First-principles data

With AM05, we obtain for V4Ni3CuO14 (P1, No. 1) a computed bandgap energy of 0.00 eV.
With r²SCAN, we obtain for SrPdNiSb2 (P4/nmm) a computed bandgap energy of 0.00 eV.
Calculations on the (11-20) GaHf2N surface (R-3m, No. 166) (9.5 Å thick layer) with HSE yield a computed bandgap energy of 0.00 eV.
Calculations on Bi2Ag3Rb2Cs (R-3m, No. 166) with HSE yield a computed bandgap energy of 1.55 eV.
With HSE03+SOC, we obtain for GaNi4Zr2Sb (P-3m1, No. 164) a computed bandgap energy of 0.00 eV.
With HSE, we obtain for the (001) Bi2CaO4 surface (C2/m, No. 12) (12.2 Å thick layer) a computed bandgap energy of 3.24 eV.
Calculations on the (11-20) surface of Ti4SiC2As (P-6m2) (7.7 Å film) with GGA-PBEsol yield a computed bandgap energy of 0.00 eV.
With rVV10, we obtain for CrTa2S6 (C2/m, No. 12) a computed bandgap energy of 0.00 eV.
Calculations on the (110) Al2CuPtRu2 surface (P4/mmm, No. 123) (4.3 Å thick layer) with HSE yield a computed bandgap energy of 0.00 eV.
As measured, bulk Co (P63/mmc) has a band gap of 0 eV (a metal, no gap). With HSE, we obtain for the (0001) surface of Co (P6/mmm) (6.4 Å film) a computed bandgap energy of 0.00 eV.
Calculations on the (100) ordered Zr0.25Ti0.75N surface (I4/mmm, No. 139) (10.8 Å thick layer) with LDA yield a computed bandgap energy of 0.00 eV.
With SG4, we obtain for a (101) slab of Th2Ge (≈12 Å thick, Ge → Zn substitution at the outermost Ge sites) a computed bandgap energy of 0.00 eV.
Calculations on the (100) InIr8 surface (I4/mmm, No. 139) (8.2 Å thick layer) with HSE yield a computed bandgap energy of 0.00 eV.
With HISS, we obtain for a (10-11) film of SrZn2 (about 14 Å thick, with Ca for the outermost Sr) a computed bandgap energy of 0.00 eV.
With HSE12s, we obtain for the (101) Ni8P surface (I4/mmm, No. 139) (9.4 Å thick layer) a computed bandgap energy of 0.00 eV.
With PBEsol+D3(BJ), we obtain for a sheet of In2Ga2Se3Te (Pm) (1 layer) a computed bandgap energy of 1.41 eV.
Calculations on Ba2Mn2As2N (C2/m) with PBEsol+DMFT yield a computed bandgap energy of 0.00 eV.
With HSE, we obtain for Ni5Mg (Cmmm, No. 65) a computed bandgap energy of 0.00 eV.
With GGA-PBEsol, we obtain for the (110) Ni3PdB2 surface (Fmm2, No. 42) (7.5 Å thick layer) a computed bandgap energy of 0.00 eV.
In the lab, bulk TmVO4 (I41/amd) shows a band gap of 3.7 eV (optical measurement). With HSE, we obtain for the (110) surface of TmVO4 (I41/amd) (5.0 Å film) a computed bandgap energy of 4.70 eV.
Calculations on Hf2WSi2 (P4/mbm) with rVV10 yield a computed bandgap energy of 0.00 eV.
With GGA-PBEsol, we obtain for Ni4MoTa5Ru6 (Fmm2, No. 42) a computed bandgap energy of 0.00 eV.
With HSE, we obtain for AuIrNb6 (Pm-3, No. 200) a computed bandgap energy of 0.00 eV.
Calculations on the (11-20) surface of K2Pb2AsSb (P3m1) (6.6 Å film) with HISS yield a computed bandgap energy of 0.80 eV.
Calculations on the (10-10) Ag3Au2Y3 surface (P-62m, No. 189) (12.8 Å thick layer) with TM yield a computed bandgap energy of 0.00 eV.
With GGA-PBEsol, we obtain for ordered ScPd4ZnIn1.5Ga0.5 (Immm, No. 71) a computed bandgap energy of 0.00 eV.
Calculations on the (100) surface of InAl2NP2 (I-4m2) (7.5 Å film) with HISS yield a computed bandgap energy of 1.73 eV.
With LDA, we obtain for InGa5Te3Se3 (Cm) a computed bandgap energy of 0.76 eV.
With r2SCAN+D3(BJ), we obtain for SrAgBi (P4/nmm) a computed bandgap energy of 0.00 eV.
With HISS, we obtain for the (11-20) CuNiSr2 surface (R3m, No. 160) (8.3 Å thick layer) a computed bandgap energy of 0.00 eV.
Calculations on a (0001) slab of Nb2Ta2Hf (ca. 10 Å thick, in the ordered crystal's own setting, outermost Ta sites occupied by Mo) with PBEsol+DMFT yield a computed bandgap energy of 0.00 eV.
With HSEsol, we obtain for the (11-20) surface of Ag6InAl (R-3) (11.5 Å film) a computed bandgap energy of 0.00 eV.